With PET-OMAD-S (machine-learned potential), we obtain for Cs2ZrCl6 in P-3m1 (+1.5% uniaxial strain along [1-100]) a lowest zone-centre optic mode frequency (negative when imaginary) of 41.18 cm⁻¹. Calculations on Ti4RhPd in P4/mmm (-2% biaxial strain in the (001) plane) with HSE06 hybrid DFT yield a calculated energy gap of 0.00 eV. Calculations on CdZrSeO6 in P312 with DFT (PBEsol) yield a K_0 of 121 GPa. Calculations on 4H-germanium (uniaxial strain ∥ [11-20]: -2.4%, transverse dimensions constant) with r2SCAN meta-GGA yield a lowest zone-centre optic mode frequency (negative when imaginary) of 51.06 cm⁻¹. With SevenNet-l3i5 (machine-learned potential), we obtain for A15 Ti₃Ir (+2.4% (001) biaxial strain) an average volume per atom of 16.0 Å³/atom. When unstrained Ti3Ir (Pm-3n) is measured, the volume is 15.64 Å³/atom (diffraction). Calculations on LaMoN₃ in #26 (uniaxial strain ∥ [010]: +1.6%, transverse dimensions constant) with DFT (PBEsol) yield a lowest zone-centre optic mode frequency (negative when imaginary) of -144.0 cm⁻¹. Calculations on YPd3Ga4 in P4/mmm with r2SCAN+SOC yield an average volume per atom of 18.1 Å³/atom. Calculations on Ba2Ag2SeTeH2 in P4mm with PET-MAD-S 1.6+D3(BJ) (machine-learned potential) (remark: without LO-TO splitting) yield a highest-frequency Γ mode without LO–TO splitting of 822 cm⁻¹. With HSE06 hybrid DFT, we obtain for Ti₆Al₂As in #189 (lattice fixed to that of Ti₆Ga₂As) a calculated energy gap of 0.00 eV. Calculations on Pb₃CdSTe₃ in #160 with HSE06 hybrid DFT yield an E_form of -0.46 eV per atom. With r2SCAN meta-GGA, we obtain for Mg₄PtAu₃Ga₂ in #5 a D_calc of 9.211 g/cm³, an average nearest-neighbor distance ⟨d_NN⟩ of 2.637 Å, an a-axis length of 8.925 Å, a unit-cell edge length b of 5.479 Å, a c lattice constant of 8.545 Å and a lattice angle β of the conventional cell of 118.1 degrees. Calculations on In₂GaAlP₄ in #6 (under uniaxial strain of -3% in the [010] direction) with SCAN+rVV10 yield a calculated energy gap of 1.15 eV. Experimentally, unstrained Al0.25Ga0.25In0.5P (alloy, F-43m) has a band gap of 2.25 eV (disordered alloy, at direct-indirect crossover composition). Calculations on Cd₃PI₃ in #6 with WC yield an E_form of -0.52 eV per atom. Calculations on ScY2Ga2N5 in R3m with HSE06 hybrid DFT (remark: without LO-TO splitting) yield a highest-frequency Γ mode without LO–TO splitting of 709 cm⁻¹. Calculations on MgCd₃S₃Te in #31 with DFT (PBEsol) (remark: doubtful: two programs disagree under PBEsol) yield an average volume per atom of 26.3 Å³/atom. With HSE06 hybrid DFT, we obtain for Ti₃Nb in #63 a density of states N(E) averaged over approximately E_F ± 0.2 eV of 0.727 states/eV per atom.